First-principles data

We ran PBE+D3(BJ) on a 2D sheet of ordered InSe₀.₅S₀.₅ (P6₃mc) (thickness 1 layer) and found that its E_f is -0.47 eV/atom.

When Al2Ga4P3As3 (Cm) is calculated with PBE, the E_f is -0.43 eV/atom.

When beta-ZnP₂ (P2₁/c) is calculated with PBE, the E_f is -0.26 eV/atom. Experimentally, ZnP2 (phase not stated) has a formation enthalpy of -101.7 kJ/mol (298 K, relative to white phosphorus).

We ran LDA on Pd4Te3SeS4 (P1) (remark: doubtful: it includes the strain energy of another functional's geometry) and found that its E_f is -0.29 eV/atom.

We ran LAK on GeSiO4 (P21/c) (remark: doubtful: it includes the strain energy of another functional's geometry) and found that its E_f is -2.33 eV/atom.

When HfZrCN (P4/mmm) is calculated with PBE, the E_f is -1.40 eV/atom.

We ran PBE on LiPt (P6̄m2) and found that its E_f is -0.61 eV/atom.

When TiVWMoS8 (Pmm2) is calculated with PBE+D3(BJ), the E_f is -1.01 eV/atom.

When a 2D sheet of ordered WTe₀.₇₅Se₁.₂₅ is calculated with PBE (remark: doubtful: it includes the strain energy of another functional's geometry), the E_f is -0.36 eV/atom.

We ran MACE-MPA-0 (machine-learned potential) on PtGeO3 (Cc) and found that its E_f is -0.91 eV/atom.

When CaTlScN₂ (R3m) is calculated with rev-vdW-DF2 (remark: doubtful: it includes the strain energy of another functional's geometry), the E_f is -0.93 eV/atom.

When K3Sb (P63/mmc) is calculated with LDA (remark: doubtful: it includes the strain energy of another functional's geometry), the E_f is -0.45 eV/atom. Measurements on it find a formation enthalpy of -188 kJ/mol, or -0.487 eV/atom (hexagonal DO18, 298 K).

We ran SevenNet-l3i5 (machine-learned potential) on WSeTe (P6₃mc) (remark: doubtful: it includes the strain energy of another functional's geometry) and found that its E_f is -0.30 eV/atom.

We ran PBE on Pb₄Zr₂HfSnO₁₂ (I4mm) and found that its E_f is -2.24 eV/atom.

We ran PBE on ordered TaW₀.₅Mo₀.₅Si₄ (Cmm2) and found that its E_f is -0.40 eV/atom.

We ran TPSS on In₃NP₂ (Pm) (remark: doubtful: it includes the strain energy of another functional's geometry) and found that its E_f is 0.00 eV/atom.

When ordered Ba₀.₅Sr₀.₅TiO₃ (Pmm2) is calculated with SevenNet-0 (machine-learned potential), the E_f is -3.16 eV/atom.

When Ni4AgCuSn2 (P4/mmm) is calculated with SevenNet-l3i5 (machine-learned potential) (remark: doubtful: it relaxed to a cell whose proportions differ from the given one's by over 8%), the E_f is -0.12 eV/atom.

When ordered Cd₀.₇₅Zn₀.₁₂₅Hg₀.₁₂₅Se (P1) is calculated with PW91 (remark: doubtful: it includes the strain energy of another functional's geometry), the E_f is -0.59 eV/atom.

We ran LDA on Cs₂Zn₂B₂AsP₃O₁₆ (P1) and found that its E_f is -2.42 eV/atom.

We ran PBE on C49-TiSi₂ and found that its E_f is -0.56 eV/atom. In experiments on TiSi2 (Fddd), the formation enthalpy is -0.5904 eV/atom (powder, high-temperature calorimetry).

When a 2D sheet of SnPtSeS₃ is calculated with WC (remark: doubtful: it includes the strain energy of another functional's geometry), the E_f is -0.45 eV/atom.

We ran r2SCAN+rVV10 on KAlF₄ (I4̄m2) and found that its E_f is -3.54 eV/atom.

When Pb2SnGeCl8 (P2/m) is calculated with PET-OMat-S (machine-learned potential), the E_f is -1.16 eV/atom.